DFT results

crystal & space group & case & functional & remark & result & experimental value \\
\hline
chalcopyrite silver aluminum diselenide & I-42d, #122 & - & PET-OMAD-S (machine-learned potential) & - & formation energy per atom -0.57 eV/atom & - \\
tin(IV) sulfide & - & atomically thin sheet, two layers, turned 180°, S over Sn & LDA & - & conduction band minimum below the vacuum level 5.54 eV & - \\
Co2Ni2SiGe3 & Pm & 1 + 1 superlattice & PBE & - & density ρ 7.623 g/cm^3; mean nearest-neighbor separation 2.325 angstrom; a-axis length 5.328 angstrom; lattice constant b 3.315 angstrom; c lattice constant 5.935 angstrom; conventional unit cell angle β 90.11 deg & - \\
TaSnS2 & P63/mmc & - & PET-MAD-S 1.6 (machine-learned potential) & - & average volume per atom 21.1 A^3/atom & volume 20.49 Å³/atom (diffraction) \\
As2SSc2SeZr & Pmmm, #47 & 1 + 1 superlattice & MACE-MPA-0 (machine-learned potential) & - & Debye temperature from elastic constants 369.9 K & - \\
chromium diselenide & - & atomically thin sheet, two layers, turned 180°, Se over Cr & rVV10 & - & magnetic moment per atom 0.71 μB/atom & - \\
Cd3SSeTe & Cm & - & Stillinger-Weber (force field) & - & bulk modulus 51 GPa & - \\
Ca2MgSi2Sr & P21/c, #14 & 2 + 2 superlattice & PET-OMat-S+D3(BJ) (machine-learned potential) & - & formation energy per atom -0.41 eV/atom & - \\
Na2Ag2TeSe & P4mm & 1 + 1 superlattice & SevenNet-0 (machine-learned potential) & - & Hill shear modulus 9.89 GPa; E_VRH 26.60 GPa; highest Gamma-point phonon wavenumber of the calculated cell 144.5 cm⁻¹ & - \\
niobium disulphide & - & atomically thin sheet, two layers, turned 180°, S over a hollow & PBE+D3(BJ) & - & work function 6.12 eV & - \\
SnSSe & - & sheet, two layers, parallel, Se over S & rev-vdW-DF2 & - & calculated direct band gap 1.054 eV & - \\
CoTa2 & Fm-3m & - & PBEsol & - & density ρ 13.82 g/cm^3; mean nearest-neighbor separation 2.541 angstrom; a-axis length 5.869 angstrom; average bond length from Co to its 8 closest atoms 2.541 angstrom & - \\
NiRuGeSi & P1 & 2 + 2 superlattice & r2SCAN & doubtful: it includes the strain energy of another functional's geometry & formation energy per atom -0.39 eV/atom & - \\
NbO8Sc2Ta & P2, #3 & 1 + 1 superlattice & LDA & doubtful & directionally averaged hole effective mass (harmonic mean) 2.539 m_0 & - \\
TaNbAsP & Imm2 & - & PET-OMAD-S (machine-learned potential) & - & average volume per atom 16.3 A^3/atom & - \\
CuMg2O4Zn & P-6m2, #187 & 1 + 1 superlattice & r2SCAN & - & magnetic moment per atom 0.12 μB/atom & - \\